Simulation summary

According to HSE06, molysite (FeCl3) (space group R-3) (remark: not the ground state) has a magnetization M of 1.2 μ_B/atom.
At the PBEsol level, the (001) face of monoclinic nickel tin antimonide Ni₃Sn₂Sb₂ (space group #12) (5.1 Å thick) shows a nearest-neighbor distance averaged over all atoms of 2.518 angstrom, a slab thickness between the outermost nuclei of 3.015 angstrom and a shortest interatomic distance of 2.492 angstrom.
At the PBEsol level, orthorhombic ordered Ta₀.₅Nb₀.₅N (space group #44) shows a calculated minimum direct band gap of 0.640 eV.
According to PBE, GaAl2P2As (space group P3m1) (remark: doubtful: it includes the strain energy of another functional's geometry) has a formation energy from the elements of -0.5 eV atom⁻¹.
According to PBEsol, the (001) face of monoclinic OsSbS (space group #14) (5.8 Å thick) has a surface energy σ of 1.3 J/m^2.
According to rVV10, BiTe (space group P-3m1) has an a-axis length of 4.527 angstrom and a c-axis length of 24.41 angstrom. In the lab, it shows a = 4.423, c = 24.002 Å (diffraction).
According to MS2, a 2D form of trigonal TiSSe (space group #156) (1 ML) has a DOS near EF (about ±0.2 eV) of 0.200 states/eV per atom.
At the PBEsol level, the (010) face of monoclinic ordered Ga₀.₂₅Al₀.₇₅N (space group #8) (7.8 Å thick) shows a surface energy σ of 2.3 J/m^2.
At the r²SCAN level, Ru2Al3 (space group I4/mmm) shows an a-axis length of 3.077 angstrom and a c-axis length of 14.27 angstrom.
At the r²SCAN level, cubic lanthanum yttrium aluminum oxide La₃YAl₄O₁₂ (space group #229) shows a calculated band gap of 3.9 eV.
According to LDA, the (11-20) surface of silver subfluoride (Ag2F) (space group P-3m1) (5.9 Å film) (remark: doubtful: it includes the strain energy of another functional's geometry) has a surface energy σ of 1.0 J/m^2.
According to PBE, cubic Ta₂ReRu intermetallic (space group #225) has a formation energy from the elements of -0.4 eV atom⁻¹.
According to optB88-vdW, In2GaAl3Sb5As (space group Cm) has a mixing enthalpy with respect to Cm In₂GaAl₃Sb₆ and Cm In₂GaAl₃As₆ of 4.889 meV per atom.
At the PBE+D4 level, Cu substituting for Ag (9-fold site) in Ag5O6I (space group R-3c) (1 in 10) (remark: doubtful) shows a total magnetic moment per cell of 0.128 Bohr magnetons and a max. atomic spin moment ms of 0.092 Bohr magnetons.
According to PBEsol, the (10-10) surface of TiMoN2 (space group P-3m1) (4.9 Å film) has a surface energy σ of 2.1 J/m^2.
According to PBEsol, the (010) face of monoclinic In₆P₃Sb₂As (space group #8) (13.0 Å thick) has a surface energy σ of 0.5 J/m^2.
According to r²SCAN, the (110) surface of Cd2V2O7 (space group C2/m) (5.5 Å film) has a surface energy σ of 0.6 J/m^2.
According to MACE-MPA-0+D3(BJ) (machine-learned potential), rhombohedral gallium scandium indium oxide Ga₂ScInO₆ (space group #146) has a formation energy from the elements of -2.4 eV atom⁻¹.
According to PBE, hexagonal cesium titanium bromide CsTiBr₃ (space group #194) has a DOS near EF (about ±0.4 eV) of 0.525 states/eV per atom, a spin polarization around the Fermi energy of 76.48 % and a max. atomic spin moment ms of 1.408 Bohr magnetons.
According to r²SCAN, tetragonal AgSbSe₂ (space group #123) has a DOS near EF (about ±0.4 eV) of 0.349 states/eV per atom.
At the PET-OMAD-S (machine-learned potential) level, Ge at the P position in rhombohedral magnesium hafnium phosphide MgHfP₂ (space group #166) (1 out of 14) shows a substitution energy E_sub of 1.8 eV.
According to PBEsol, the (001) face of tetragonal hafnium tantalum carbide Hf₂TaC₃ (space group #139) (6.8 Å thick) has a DOS near EF (about ±0.2 eV) of 0.257 states/eV per atom.
At the PBE level, monoclinic CoNi₃Ge₂Si₂ (space group #6) shows an average distance from Ni to its 10 nearest neighbors of 2.548 angstrom.
According to PBE, the (010) face of orthorhombic BiSeCl (space group #62) (4.2 Å thick) has a nearest-neighbor distance averaged over all atoms of 2.595 angstrom, a slab thickness between the outermost nuclei of 2.245 angstrom and a shortest interatomic distance of 2.566 angstrom.